Crystal, Symmetry, Case, measured, Method, Result
IrZr6Te2, P31m, "W_{Zr} defect (14-fold site), sublattice concentration 1/18", -, DFT (r2SCAN), lattice parameter a 7.743 Å; c lattice constant 3.722 Å; average distance from the impurity site to the 2 nearest atoms 2.607 Å; per-atom volume change ΔV/V0 -1.511 %
SnSrGe, P3m1, "Bi_{Sn} defect, sublattice concentration 1/9", -, DFT (r2SCAN), lattice parameter a 4.392 Å; c lattice constant 5.331 Å; average distance from the impurity site to the 3 nearest atoms 2.873 Å; per-atom volume change ΔV/V0 0.935 %
ilmenite-type zinc metagermanate, R-3, "Pt_{Ge} defect, sublattice concentration 1/8", -, DFT (r2SCAN), lattice parameter a 5.001 Å; c lattice constant 13.84 Å; average distance from the impurity site to the 6 nearest atoms 2.006 Å; per-atom volume change ΔV/V0 1.339 %
ZrPd7As2, Fmmm, -, -, DFT (r2SCAN), lattice parameter a 5.755 Å; b-axis length 5.759 Å; c lattice constant 19.91 Å
Ag2PtY, I4/mmm, "In_{Ag} defect, sublattice concentration 1/18", -, DFT (r2SCAN), lattice parameter a 4.080 Å; c lattice constant 9.133 Å; average distance from the impurity site to the 12 nearest atoms 3.021 Å; per-atom volume change ΔV/V0 0.900 %
Rh4ZrMg2Ge, P4/mmm, "Nb_{Zr} defect, sublattice concentration 1/4", -, DFT (r2SCAN), lattice parameter a 4.319 Å; c lattice constant 6.379 Å; average distance from the impurity site to the 14 nearest atoms 2.865 Å; per-atom volume change ΔV/V0 -0.643 %
Ga3Zn3Mg10, P-62m, -, -, DFT (r2SCAN), lattice parameter a 7.970 Å; c lattice constant 5.677 Å
Zn3Sr4Si, Pmm2, "Al_{Zn} defect (site 1 of 3), sublattice concentration 1/12", -, DFT (r2SCAN), lattice parameter a 4.408 Å; b-axis length 4.683 Å; c lattice constant 11.95 Å; average distance from the impurity site to the 2 nearest atoms 2.574 Å; per-atom volume change ΔV/V0 0.570 %
dipalladium silicide, P31m, -, -, DFT (PBEsol), lattice parameter a 6.456 Å; c lattice constant 3.458 Å
MgGeAs2, I-42d, "W substituting for Mg, 1 in 10", -, DFT (r2SCAN), lattice parameter a 5.904 Å; c lattice constant 11.30 Å; average distance from the impurity site to the 4 nearest atoms 2.425 Å; per-atom volume change ΔV/V0 -0.164 %
Sc2Y3Sb3, P63/mcm, "Lu_{Y} defect, sublattice concentration 1/12", -, DFT (r2SCAN), lattice parameter a 8.770 Å; c lattice constant 6.120 Å; average distance from the impurity site to the 15 nearest atoms 3.533 Å; per-atom volume change ΔV/V0 -0.441 %
MnBaP2S8, P-3, "As_{P} defect, sublattice concentration 1/6", -, DFT (r2SCAN), lattice parameter a 5.902 Å; c lattice constant 8.676 Å; average distance from the impurity site to the 4 nearest atoms 2.192 Å; per-atom volume change ΔV/V0 0.799 %
copper zinc tin sulfide, Pmn21, "Bi_{S} defect (site 3 of 3), sublattice concentration 1/16", -, DFT (r2SCAN), lattice parameter a 7.734 Å; b-axis length 6.670 Å; c lattice constant 6.345 Å; average distance from the impurity site to the 4 nearest atoms 2.677 Å; per-atom volume change ΔV/V0 3.172 %
orthorhombic AgCNS, -, -, "a = 7.043, b = 11.219, c = 4.083 Å (diffraction, on the paper's own axes)", DFT (r2SCAN), lattice parameter a 6.942 Å; b-axis length 11.26 Å
rhombohedral BFO, R3c, "Mo_{Fe} defect, sublattice concentration 1/6", -, DFT (r2SCAN), lattice parameter a 5.606 Å; c lattice constant 13.92 Å; average distance from the impurity site to the 6 nearest atoms 2.064 Å; per-atom volume change ΔV/V0 1.391 %
full-Heusler SnNi2Ti, -, "Ta_{Ti} defect, sublattice concentration 1/8", -, DFT (r2SCAN), lattice parameter a 6.077 Å; average distance from the impurity site to the 8 nearest atoms 2.612 Å; per-atom volume change ΔV/V0 0.493 %
beryllium telluride, P42/mnm, "I_{Te} defect, sublattice concentration 1/16", -, DFT (r2SCAN), lattice parameter a 6.900 Å; c lattice constant 4.014 Å; average distance from the impurity site to the 4 nearest atoms 2.651 Å; per-atom volume change ΔV/V0 0.541 %
AuK2Br4, P4/mmm, -, -, DFT (r2SCAN), lattice parameter a 7.487 Å; c lattice constant 4.273 Å; density 4.123 g cm⁻³; average nearest-neighbor distance 2.813 Å; mean nearest-neighbour (NN) distance of potassium for a coordination number of 8 3.403 Å
Ca2Br3Cl, Pm, "Bi_{Ca} defect (next to 5 Br and 1 Cl), sublattice concentration 1/8", -, DFT (r2SCAN), lattice parameter a 6.413 Å; b-axis length 4.331 Å; c lattice constant 6.962 Å; average distance from the impurity site to the 6 nearest atoms 3.129 Å; per-atom volume change ΔV/V0 1.167 %
Sn3ZrS4Se4, Cm, "In_{Sn} defect (next to 2 S and 4 Se), sublattice concentration 1/6", -, DFT (r2SCAN), lattice parameter a 13.11 Å; b-axis length 7.408 Å; c lattice constant 7.701 Å; average distance from the impurity site to the 6 nearest atoms 2.723 Å; per-atom volume change ΔV/V0 0.131 %
TaLaBa2O6, R-3, "Li_{Ta} defect, sublattice concentration 1/4", -, DFT (r2SCAN), lattice parameter a 6.167 Å; c lattice constant 14.76 Å; average distance from the impurity site to the 6 nearest atoms 2.149 Å; per-atom volume change ΔV/V0 0.013 %
Ni3Mo4, Cmmm, "Fe_{Mo} defect (15-fold site), sublattice concentration 1/16", -, DFT (r2SCAN), lattice parameter a 4.741 Å; b-axis length 8.150 Å; c lattice constant 4.791 Å; average distance from the impurity site to the 15 nearest atoms 2.818 Å; per-atom volume change ΔV/V0 -0.327 %
Be2Si2P3As, C2, -, -, hybrid DFT (HSE06), lattice parameter a 11.50 Å; b-axis length 5.156 Å; c lattice constant 5.162 Å
wurtzite-stannite CZGS, Pmn21, "As_{S} defect (site 1 of 3), sublattice concentration 1/16", -, DFT (r2SCAN), lattice parameter a 7.392 Å; b-axis length 6.525 Å; c lattice constant 6.206 Å; average distance from the impurity site to the 4 nearest atoms 2.354 Å; per-atom volume change ΔV/V0 0.966 %